DFT results

Task: estimate the r²SCAN result for Ru4Al3Ge in P4/mmm.
Answer: elastic constant C33 370.3 GPa, elastic constant C44 102.9 GPa, Poisson's ratio (Hill average) 0.291, longitudinal speed of sound in a polycrystal 6.523 km/s, transverse speed of sound in a polycrystal 3.538 km/s and elastic Debye temperature 496.1 K

Q: What does LDA give for rock-salt ScSe in Fm-3m (-2% biaxial strain in the (001) plane)?
A: The density of states within about 0.2 eV of the Fermi level is 0.545 states/eV per atom, the mean Fermi velocity is 7.003 10⁵ m/s, the energy relative to the unstrained cell is 14.37 meV/atom and the mean in-plane stress, positive in tension is -6.170 GPa.

Task: estimate the HSE result for ScAl<sub>2</sub>N<sub>3</sub> in I-4m2 (+2% uniaxial strain along [001], other dimensions held).
Answer: calculated smallest direct gap 3.589 eV

Q: What does GGA-PBEsol give for Hf<sub>2</sub>CN in Pnnm?
A: The calculated band gap is 0.0 eV.

Task: estimate the HSE result for Ti<sub>4</sub>IrRh in P4/mmm.
Answer: formation energy -0.8 eV/atom

Task: estimate the r²SCAN result for Zn<sub>2</sub>HgSbI<sub>3</sub> in Pm.
Answer: mean electron effective mass 0.14 m_e

Task: estimate the r²SCAN result for HfTiVN<sub>3</sub> in P3m1 (-0.8% biaxial strain in the (0001) plane).
Answer: lattice constant a 3.042 Å, lattice constant c 7.386 Å, density 8.960 g/cm³, mean distance to the nearest neighbour 2.126 Å, shortest distance from Hf to its first shell of neighbours 2.186 Å and longest distance from Hf to its first shell of neighbours 2.210 Å

Task: estimate the AM05 result for RuPt in P4/mmm.
Answer: volume 14 Å³/atom

Task: estimate the RS-DDH result for cubic zinc telluride.
Answer: calculated smallest direct gap 2.131 eV
Experiment gives it a band gap of 2.28 eV (zincblende, 300 K).

Task: estimate the DD-RSH-CAM result for cadmium germanium phosphide chalcopyrite (-1.5% uniaxial strain along [001], other dimensions held).
Answer: calculated band gap 1.7 eV
Experiment gives unstrained CdGeP2 (I-42d) a band gap of 1.8 eV.

Q: What does MACE-MPA-0+D3(BJ) (machine-learned potential) give for Ag<sub>2</sub>InGaGeO<sub>6</sub> in C2?
A: The volume is 14 Å³/atom.

Q: What does rVV10 give for PtSiS<sub>3</sub> in C2/m (remark: without LO-TO splitting)?
A: The highest zone-center phonon frequency is 534 cm-1.

Task: estimate the BLYP result for LaRh<sub>2</sub>B<sub>2</sub>N in I4/mmm.
Answer: calculated band gap 0.0 eV

Task: estimate the PET-MAD-S 1.6 (machine-learned potential) result for ZrSiC<sub>2</sub> in Pmn2<sub>1</sub>.
Answer: bulk modulus 202 GPa

Q: What does vdW-DF-cx give for In<sub>4</sub>BiSb<sub>3</sub> in I4mm (at 2 GPa)?
A: The density of states within about 0.2 eV of the Fermi level is 0.337 states/eV per atom.

Q: What does HSE give for TiNi2 in Fd-3m?
A: The Poisson's ratio (Hill average) is 0.330, the longitudinal speed of sound in a polycrystal is 6.382 km/s, the transverse speed of sound in a polycrystal is 3.215 km/s and the elastic Debye temperature is 466.3 K.